Calculations on ordered Ta₀.₅Nb₀.₅N (space group P6̄m2) (uniaxial strain ε = +1.2% along [11̄00]) with MACE-MPA-0 (machine-learned potential) yield an energy relative to the unstrained cell of 2.595 meV/atom and a uniaxial stress, positive in tension of 6.390 GPa.
Calculations on ordered Si₃.₅Ge₁.₅C₂ (space group R3m) (under biaxial strain of -0.75% in the (0001) plane) with PBE yield a volume of 14.0 Å³/atom.
Calculations on Na2H2NI (space group Pm) with PBEsol yield a density of states within about 0.2 eV of the Fermi level of 0.114 states/eV per atom.
Calculations on TiVO₄ (space group Cmmm) with SCAN yield a density of states within about 0.2 eV of the Fermi level of 0.447 states/eV per atom, a spin polarisation near the Fermi level of 100 % and a largest spin moment on one atom of 1.012 μB.
Calculations on ordered Hf₁.₅Ti₁.₅N₂ (space group R32) (external pressure of 8 GPa) with revTPSS yield a density of states within about 0.2 eV of the Fermi level of 0.391 states/eV per atom.
Calculations on A15 Cr₃Os with PBE yield a volume of 12.5 Å³/atom. In experiments on it, the volume is 12.85 Å³/atom (diffraction).
With PBE, we obtain for LiLuO₂ (space group I4₁/amd) a calculated smallest direct gap of 3.852 eV.
With rSCAN, we obtain for Hf₃N₂O₃ (space group Cmcm) (external pressure of 4 GPa) a hole mass (harmonic mean over directions) of 0.990 m_e.